Computed values

[MS-B86bl] Pt2HfSe5Te (No. 156), +1.5% (0001) biaxial strain: electronic DOS in a window of about ±0.2 eV centered on the Fermi energy = 0.129 states/eV per atom
[PBEsol] TaK2Br6 (No. 225), uniaxial strain ε = +1.2% along [110]: electronic DOS in a window of about ±0.2 eV centered on the Fermi energy = 0.863 states/eV per atom, elastic strain energy = 0.251 meV per atom, uniaxial tensile stress (negative in compression) = 0.216 GPa
[OFR2] SnCdSSe (No. 25), pressurized to 8 GPa: electronic DOS in a window of about ±0.2 eV centered on the Fermi energy = 0.218 states/eV per atom
[HSE06+D3(BJ)] HfTe (No. 129) (remark: doubtful: it relaxed to a cell whose proportions differ from the given one's by over 8%): electronic DOS in a window of about ±0.2 eV centered on the Fermi energy = 0.348 states/eV per atom, mean Fermi velocity ⟨v_F⟩ = 3.429 10⁵ m/s
[r²SCAN] CoRu7 (No. 225): electronic DOS in a window of about ±0.2 eV centered on the Fermi energy = 1.026 states/eV per atom
[r2SCAN+rVV10] Ag3NiIr2 (No. 12): electronic DOS in a window of about ±0.2 eV centered on the Fermi energy = 1.123 states/eV per atom
[r2SCAN+rVV10] MgCaSb (No. 139), uniaxial strain ε = -3% along [001]: electronic DOS in a window of about ±0.2 eV centered on the Fermi energy = 0.213 states/eV per atom
[WC] Ti3Mo4 (I4/mmm), +1.6% biaxial strain in the (001) plane: electronic DOS in a window of about ±0.2 eV centered on the Fermi energy = 1.123 states/eV per atom
[r2SCAN-L] Ru5Si3 (Cmmm): electronic DOS in a window of about ±0.2 eV centered on the Fermi energy = 0.648 states/eV per atom, spin polarization near E_F = -40.86 %, maximum atom-resolved spin moment = 0.814 μB
[rSCAN] Rh2Nb (No. 227): electronic DOS in a window of about ±0.2 eV centered on the Fermi energy = 1.403 states/eV per atom
[WC] ordered HgSe0.5Te0.5 (No. 59): electronic DOS in a window of about ±0.2 eV centered on the Fermi energy = 0.538 states/eV per atom
[HSE06] ordered BiSbSe1.5Te1.5 (No. 6): electronic DOS in a window of about ±0.2 eV centered on the Fermi energy = 0.086 states/eV per atom
[r²SCAN] Ca3MgO (Pm-3m): electronic DOS in a window of about ±0.2 eV centered on the Fermi energy = 0.503 states/eV per atom
[r²SCAN] Bi2AsSeCl (No. 119), pressurized to 2 GPa (remark: doubtful: the average over energy may be far from the value at the Fermi level itself, and can even change the other way): electronic DOS in a window of about ±0.2 eV centered on the Fermi energy = 0.060 states/eV per atom
[HSE06] Fe2CrCSn (P4/mmm), -2% biaxial strain in the (001) plane: electronic DOS in a window of about ±0.2 eV centered on the Fermi energy = 0.273 states/eV per atom, spin polarization near E_F = 13.43 %, maximum atom-resolved spin moment = 2.282 μB
[mBEEF] MoAlO2 (R-3m), at 4 GPa: electronic DOS in a window of about ±0.2 eV centered on the Fermi energy = 0.248 states/eV per atom, mean Fermi velocity ⟨v_F⟩ = 6.823 10⁵ m/s
[PBEsol] InHgAs (No. 12), uniaxial strain ε = +2.4% along [001]: electronic DOS in a window of about ±0.2 eV centered on the Fermi energy = 0.341 states/eV per atom, uniaxial tensile stress (negative in compression) = 1.161 GPa
[r²SCAN] Ir2NiSi2 (No. 164), fixed RuIr2Si2 cell: electronic DOS in a window of about ±0.2 eV centered on the Fermi energy = 0.548 states/eV per atom
[r²SCAN] CaSiSe3 (No. 221): electronic DOS in a window of about ±0.2 eV centered on the Fermi energy = 0.421 states/eV per atom
[r²SCAN] Mn3Si (No. 223), fixed Mo3Si cell: electronic DOS in a window of about ±0.2 eV centered on the Fermi energy = 0.657 states/eV per atom, spin polarization near E_F = -50.00 %, maximum atom-resolved spin moment = 3.673 μB; vs measured: unstrained Mn3Si (D0_3, Fm-3m): ordered moment 0.19 μB (for Mn, 4.2 K, B/D sites)
[HISS] Cu5Zn4Ga (P4/mmm), on the lattice of Cu5Zn4Sn: electronic DOS in a window of about ±0.2 eV centered on the Fermi energy = 0.201 states/eV per atom
[r²SCAN] Ta2MgB6 (No. 191): electronic DOS in a window of about ±0.2 eV centered on the Fermi energy = 0.138 states/eV per atom, arithmetic mean of the Voigt and Reuss shear moduli = 244.0 GPa, E_VRH = 560.4 GPa, elastic modulus C11 = 636.7 GPa, elastic modulus C12 = 84.50 GPa, elastic modulus C13 = 120.1 GPa
[HSE06] Ba2MnMoO6 (P4/mmm): electronic DOS in a window of about ±0.2 eV centered on the Fermi energy = 0.087 states/eV per atom, maximum atom-resolved spin moment = 3.845 μB; vs measured: Ba2MnMoO6 (Fm-3m): ordered moment 3.87 μB (for Mn, 1.5 K, neutron powder diffraction)
[rMS-RPBEl] Pt7Au2 (No. 162): electronic DOS in a window of about ±0.2 eV centered on the Fermi energy = 1.279 states/eV per atom
[PBEsol] NiCoCaGe2 (No. 119): electronic DOS in a window of about ±0.2 eV centered on the Fermi energy = 0.650 states/eV per atom, spin polarization near E_F = 2.58 %, arithmetic mean of the Voigt and Reuss shear moduli = 51.98 GPa, E_VRH = 133.0 GPa, elastic modulus C11 = 168.6 GPa, elastic modulus C12 = 46.86 GPa
[BEEF-vdW] Sn3S2Te4 (No. 156): electronic DOS in a window of about ±0.2 eV centered on the Fermi energy = 0.295 states/eV per atom
[LDA (VWN)] Sc3InO (Pm-3m): electronic DOS in a window of about ±0.2 eV centered on the Fermi energy = 0.669 states/eV per atom
[HSE06] FeLaMg2Ba (No. 123): electronic DOS in a window of about ±0.2 eV centered on the Fermi energy = 0.478 states/eV per atom
[r2SCAN+rVV10] PdTiSi2 (No. 123), -1% (001) biaxial strain: electronic DOS in a window of about ±0.2 eV centered on the Fermi energy = 0.447 states/eV per atom, mean Fermi velocity ⟨v_F⟩ = 4.642 10⁵ m/s
[PBEsol] In2Ni3AgZr2 (No. 115): electronic DOS in a window of about ±0.2 eV centered on the Fermi energy = 0.664 states/eV per atom
[PBEsol] SrNiCoSn2 (P4/nmm), on the lattice of SrNiIrSn2: electronic DOS in a window of about ±0.2 eV centered on the Fermi energy = 0.912 states/eV per atom
[LDA] Ge2TeSe6 (No. 12), +1.6% (010) biaxial strain: electronic DOS in a window of about ±0.2 eV centered on the Fermi energy = 0.188 states/eV per atom